First-principles data

Compound	Symmetry	System	Theory	Remark	Formation energy [eV per atom]	observed
Sn₂GeTe₃	P3̄m1, No. 164	-	DFT-PBEsol	-	-0.2	-
NaMnPbO₄	Cmcm, No. 63	-	PBE+U	-	-1.6	-
SrCaSb₄O₁₂	P3̄1m, No. 162	-	DFT (r2SCAN)	doubtful: it includes the strain energy of another functional's geometry	-2.1	-
GaAl₂BBi₄	P3m1, No. 156	-	DFT-PBE	-	0.3	-
Pd₃Ru₃GeSi₂	P6̄, No. 174	-	DFT-PBE	-	-0.3	-
Cs3RbLi2In2Br12	R3m	-	DFT-PBEsol	-	-1.5	-
LiPd	P6̄m2, No. 187	-	revTPSS	-	-0.3	-
Sr₂GdAs₂P₄	P2₁/c, No. 14	-	PBE+U	-	-0.7	-
CaZrCo₄Si₄	C2/m, No. 12	-	DFT (LDA)	doubtful: it includes the strain energy of another functional's geometry	-0.7	-
tetragonal perovskite CaMnO₃	-	-	DFT-PBE	doubtful: it includes the strain energy of another functional's geometry	-2.3	CaMnO3 (Pnma): formation enthalpy -1238 kJ/mol (powder)
WHfSSe₃	P3m1, No. 156	-	DFT (r2SCAN)	doubtful: it includes the strain energy of another functional's geometry	-1.0	-
NiAs₃O₉	Cc, No. 9	-	PBE+U	-	-1.4	-
Sn4S3Se5	Cm	Cm order with 46% unlike pairs	DFT (LDA)	doubtful: it includes the strain energy of another functional's geometry	-0.4	-
MgZnW₂O₈	P2, No. 3	-	DFT-PBE	-	-2.2	-
In₂PAs	R3m, No. 160	-	PET-OMAD-S (machine-learned potential)	-	-0.2	-
Sr₃Hf₂TiO₉	P4/mmm, No. 123	-	SCAN	doubtful: it includes the strain energy of another functional's geometry	-3.7	-
HfTa₄C₅	Immm, No. 71	-	DFT-PBE	-	-0.7	-
HfSnO₄	R3̄m, No. 166	-	DFT-PBEsol	-	-2.5	-
BaFe₂HfO₆	R3, No. 146	-	DFT (r2SCAN)	doubtful: it includes the strain energy of another functional's geometry	-2.6	-
Na₂TaNbO₆	P4/m, No. 83	-	DFT-PBE	-	-2.6	-
InB₂N₂P	P3m1, No. 156	-	r²SCAN+D3(BJ)	-	-0.5	-
ZnReN₂	P6₃/mmc, No. 194	-	DFT (r2SCAN)	-	0.1	-
In3O4	Fd-3m	-	DFT-PBE	-	-1.4	-
BaPb₃Al₂Bi₂O₁₂	I4mm, No. 107	-	DFT-PBEsol	-	-1.6	-